First-principles data

Within DFT-PBEsol, CoAgSb$_2$(10$\bar{1}$0) (P$\bar{3}$m1, no. 164) (film 13.9 angstroms in thickness) is found to have a DOS within ~0.2 eV of E$_F$ of 0.621 states/eV per atom.
P$_{\mathrm{N}}$ (site 2 of 2) in HfWN (P31m, no. 157) (1/9 substitution) was studied in WC, where its DOS within ~0.4 eV of E$_F$ equals 0.350 states/eV per atom.
A two-dimensional crystal of Ge$_2$TeSe (Pmc2$_1$, no. 26) (3L) was studied in rev-vdW-DF2 (remark: doubtful), where its electron band mass equals 0.18 m_e.
Fe$_{\mathrm{Ga}}$ in InGaTe$_2$ (P$\bar{6}$m2, no. 187) (1/8 substitution) was studied in DFT (LDA) (remark: doubtful: the moment doesn't fit the electron count, so bands are partly filled on this k-mesh), where its calculated gap between the highest occupied and lowest unoccupied levels equals 0.000 eV.
Within HSE06@PBE, the (010) surface of HgZn3S4 (Cm) (7.9 Å film) is found to have a calculated E$_g$ of 2.92 eV.
The (100) surface of CaMnFeP2 (I-4m2) (5.7 Å film) was studied in DFT-PBEsol (remark: doubtful), where its WF equals 4.09 eV.
Experimentally, bulk GeSe (Pnma) has a smallest direct gap of 1.15 eV (single crystal, room-temperature absorption). rhombohedral GeSe(11$\bar{2}$0) (R3m, no. 160) (film 15.7 angstroms in thickness) was studied in HSE06@PBE, where its calculated lowest direct band-gap energy E$_{dir}$ equals 0.920 eV.
Al$_6$As$_2$PSb$_3$ (Cm, no. 8) was studied in DFT-HSE06, where its calculated E$_g$ equals 1.09 eV.
Within DFT-r2SCAN, BaSrTi2Te6 (P-6m2) (remark: doubtful: the cell and its end members may not have kept one structure) is found to have a formation energy referenced to the P63/mmc phases of BaTiTe$_3$ and SrTiTe$_3$ of 0.928 meV/atom.
Within DFT-PBEsol, HfTiS$_4$ (Pc, no. 7) is found to have a direction-averaged hole mass m$_h$ (harmonic mean) of 0.352 m_e.
Within MACE-MPA-0 (machine-learned potential), Pt6SiGe3 (C2/m) is found to have an enthalpy of formation of -0.49 eV/atom.
Si$_2$N$_2$O(110) (Cmc2$_1$, no. 36) (film 14.1 angstroms in thickness) was studied in PBE0, where its calculated E$_g$ equals 5.99 eV.